DFT results

ordered Cd0.2Zn0.8Se0.4Te0.6 in #8, Sb_Te (next to 3 Cd and 1 Zn), 1 in 9 by hybrid DFT (HSE06) (remark: doubtful: it includes the strain energy of another functional's geometry) => substitutional energy 1.67 eV
beta-arsenic(III) telluride in #166 by hybrid DFT (HSE06) => calculated width of the largest electronic gap close to EF 0.492 eV, calculated energy gap between occupied and unoccupied states 0.492 eV; vs experimental value: As2Te3 (monoclinic, C2/m): band gap 1.0 eV (0 K)
CaCu2Si in #166 by DFT-LDA => lowest optical-branch frequency at the BZ center (negative for an imaginary mode) 110.2 cm⁻¹
Ti3Pd3GeSi2 in #44 by SevenNet-l3i5 (machine-learned potential) => atomic volume 17.2 Å^3/atom
ZnS2C2O6F6 in #148 by rVV10 (remark: doubtful) => hole conductivity effective mass (directional harmonic mean) 2.853 m₀
Fe5Pt4Pd in #10 by DFT (PBEsol) => magnetic moment 1.60 μ_B/atom
ε-silver vanadium oxide by DFT (PBEsol) => calculated width of the largest electronic gap close to EF 0.521 eV, calculated energy gap between occupied and unoccupied states 0.521 eV; vs experimental value: Ag2V4O11 (C2/m): band gap 2.1 eV (nanostructure, UV-vis absorption)
MnNi2Al3 in P4/mmm, (110) surface, 4.0 Å film by PBEsol+DMFT => calculated energy band gap 0.00 eV
omega-phase titanium, Ag_Ti (14-fold site), 1 in 36 by DFT (r2SCAN) (remark: doubtful: the average over energy may be far from the value at the Fermi level itself, and can even change the other way) => electronic density of states near the Fermi level (within about 0.4 eV) 1.048 states/eV per atom
ZrNiBi in #63, ultrathin sheet, 1 layer by PBEsol+DMFT => long-time d-shell moment in the paramagnet (maximum over sites) 0.052 Bohr magnetons, maximum equal-time d-shell moment 1.037 Bohr magnetons, mass enhancement m*/m 1.080
SrCo2Ga2 in #129, (100) facet, 8.3 Å film by PBEsol+DMFT => long-time d-shell moment in the paramagnet (maximum over sites) 0.675 Bohr magnetons, maximum equal-time d-shell moment 1.528 Bohr magnetons, mass enhancement m*/m 1.867
ScHf2Pt2 in #127, V_Sc^0, 30-atom cell by DFT (PBEsol) => electronic density of states near the Fermi level (within about 0.4 eV) 0.846 states/eV per atom
Fe3Si4 in C2/m by PBEsol+DMFT => long-time d-shell moment in the paramagnet (maximum over sites) 0.980 Bohr magnetons, maximum equal-time d-shell moment 1.869 Bohr magnetons, mass enhancement m*/m 1.946
trirutile-type MgBi2O6, Nb_Mg, 1 in 4 by HSEsol (remark: doubtful) => net spin magnetization integrated over the cell 0.250 Bohr magnetons, largest local magnetic moment (spin contribution) 0.026 Bohr magnetons
ordered ZnSnP0.5Sb1.5 in #5, In_Zn, 1 in 8 by DFT (PBEsol) (remark: doubtful) => substitutional energy 0.35 eV
Sr3In2As4 in C2/m, (110) surface, 12.1 Å film by hybrid DFT (HSE06) => VBM depth below vacuum 3.92 eV